Simulation summary

Cs2CuAuBr6 (space group No. 139) / HSEsol / net spin moment: 0.00 μB/atom
Cu4FeS5 (space group No. 36) / PBE / density: 4.39 g/cc / E_compound − E_competing phases: 37 meV/atom / cohesion energy: 3.68 eV/atom / D(EF): 0.64 per eV per atom
TlLuOS (space group P63mc) / r2SCAN+rVV10 / ΔEf: -2.32 eV/atom
SrNiPt (space group No. 74) / r²SCAN / density: 10.33 g/cc / E_compound − E_competing phases: 101 meV/atom / cohesion energy: 4.54 eV/atom / D(EF): 0.76 per eV per atom
Ta2Os3Ir3 (space group No. 194) / r²SCAN / density: 21.10 g/cc / cohesion energy: 8.15 eV/atom / D(EF): 0.69 per eV per atom
La2MnH7 (space group No. 156) / PBE / atomic volume: 12.8 Å³/atom
AgPS3 (space group No. 12) / HSE06 / computed minimum direct band gap: 2.18 eV
NaAg2SeI (space group Fmm2) / HSE06 / computed band gap: 0.98 eV
Hg2SeO2F2 (space group No. 13) / r2SCAN+rVV10 / net spin moment: 0.00 μB/atom
BiHfTaS6 (space group No. 146), start: r²SCAN / G0W0@r2SCAN / lowest direct QP gap from one-shot GW starting from r2SCAN: 2.27 eV / difference between the direct and fundamental band gaps (G0W0 from r2SCAN): 0.16 eV
FeSeS (space group Pmn21) / HSE06 / computed minimum direct band gap: 2.30 eV
LiNbB4 (space group No. 12) / r²SCAN / net spin moment: 0.00 μB/atom
ReMn3C (space group P4/mmm) / r²SCAN / ΔEf: -0.04 eV/atom
HoPd4Au2Tl (space group No. 139) / vdW-DF3-opt2 (remark: 4f moments left out) / net spin moment: 0.00 μB/atom
NaCrPO4 (space group No. 84) / r2SCAN+U / largest local moment: 3.00 Bohr magnetons / magnetisation μ0M: 0.00 T / energy change from FM to the most stable non-FM ordering: -6.4 meV per magnetic atom
Mn3VF8 (space group No. 65) / r2SCAN+U / density: 3.90 g/cc / E_compound − E_competing phases: 1 meV/atom
TlCuMnF6 (space group No. 15) / a test of r2SCAN's magnetic order (no splitting calculated) / HSE06-calculated average altermagnetic (AM) splitting of opposite-spin bands: 0.000 eV
LaMnAgGe2 (space group No. 119) / r²SCAN / largest local moment: 3.92 Bohr magnetons / magnetisation μ0M: 0.47 T / magnitude of the spin polarisation P at the Fermi energy: 41 % / energy change from FM to the most stable non-FM ordering: 57 meV per magnetic atom
NaLu2TaO4F4 (space group No. 121) / HSE06 / computed minimum direct band gap: 7.21 eV
K2Nb2F11 (space group No. 139) / r²SCAN / largest local moment: 0.22 Bohr magnetons / magnetisation μ0M: 0.04 T / magnitude of the spin polarisation P at the Fermi energy: 100 % / energy change from FM to the most stable non-FM ordering: 4 meV per magnetic atom
SiAs2 (silicon diarsenide) (space group No. 113) / r2SCAN+rVV10 / ΔEf: -0.07 eV/atom; vs experimental value: SiAs2 (Pbam): formation enthalpy = -11.1 kJ/mol (298 K, direct synthesis drop calorimetry)
Fe2O3 (ferric oxide) (space group No. 62) / PBE / largest local moment: 3.11 Bohr magnetons / magnetisation μ0M: 0.00 T / energy change from FM to the most stable non-FM ordering: -658 meV per magnetic atom; vs experimental value: Fe2O3 (hematite, R-3c): ordered moment = 4.9 μB (for Fe, bulk); Fe2O3 (γ): saturation magnetisation = 0.524 T (298 K)
K2CaH4 (space group No. 139) / r²SCAN / atomic volume: 19.6 Å³/atom
Cu2ZrCl6 (space group P-3) / r²SCAN / atomic volume: 24.0 Å³/atom